DFT results

## orthorhombic Ag₃Cu₂NiIn₂ [#38]
DFT (PBEsol) results
volume: 16 Å³/atom

## CsLuTi2O6 [Amm2], at 4.5 GPa
r2SCAN meta-GGA results
calculated smallest direct gap: 3.234 eV

## CoNiCu2 [P3m1]
DFT (PBE) results
density of states within about 0.2 eV of the Fermi level: 0.956 states/eV per atom
mean Fermi velocity: 3.064 10⁵ m/s
spin polarisation near the Fermi level: -64.89 %
largest spin moment on one atom: 1.663 μB

## orthorhombic Mn₃Co₂RuGe₆ [#65]
DFT (PBEsol) results
remark: doubtful
density of states within about 0.4 eV of the Fermi level: 0.785 states/eV per atom
spin polarisation near the Fermi level: -7.54 %

## monoclinic In₂B₂P₃As [#6]
DFT (PBEsol) results
density of states within about 0.2 eV of the Fermi level: 0.190 states/eV per atom

## monoclinic ordered GeS₀.₂Se₀.₄Te₀.₄ [#8]
DFT (PBE) results
calculated smallest direct gap: 0.325 eV

## orthorhombic lanthanum gallate [#74], uniaxial [001] strain of +1.5%, laterally clamped
HSE06 hybrid DFT results
calculated band gap: 4.7 eV
observed: unstrained LaGaO3 (Pnma): band gap = 4.4 eV

## cadmium fluoride, ultrathin sheet, +3% in-plane biaxial strain
HSE06 hybrid DFT results
calculated smallest direct gap: 5.830 eV

## orthorhombic ordered Sn₀.₅Ge₀.₅Se [#26], +0.75% biaxial strain parallel to (001)
r²SCAN+rVV10 results
mean electron mass: 0.27 m_e

## monoclinic ordered Sn₀.₇₅Ge₀.₂₅O [#8], at p = 1 GPa
B3LYP results
calculated smallest direct gap: 2.902 eV

## InGa2AlP4 [P-4m2], +4.5% uniaxial strain along [001]
PET-OMat-S (machine-learned potential) results
volume: 23 Å³/atom

## Al5InTe3Se3, sheet, +4% biaxial strain in its plane
DFT (PBEsol) results
remark: doubtful
electron affinity: 4.1 eV

## tetragonal ordered W₀.₇₅Mo₀.₂₅O₃ [#107], -3% biaxial strain parallel to (001)
PET-OMAD-S (machine-learned potential) results
energy relative to the unstrained cell: 30.98 meV/atom
mean in-plane stress, positive in tension: -11.38 GPa

## rhombohedral NdMo₆S₈ [#148]
DFT (PBEsol) results
volume: 18 Å³/atom

## tetragonal ordered Cu₂Sb₀.₅As₀.₅ [#99], +0.75% biaxial strain parallel to (001)
DFT (PBE) results
density of states within about 0.2 eV of the Fermi level: 0.340 states/eV per atom
energy relative to the unstrained cell: 0.307 meV/atom

## Fe2CoPd5 [P4/mmm], +1.5% biaxial strain in the (100) plane
DFT (PBE) results
density of states within about 0.2 eV of the Fermi level: 0.659 states/eV per atom
spin polarisation near the Fermi level: -53.42 %
largest spin moment on one atom: 3.100 μB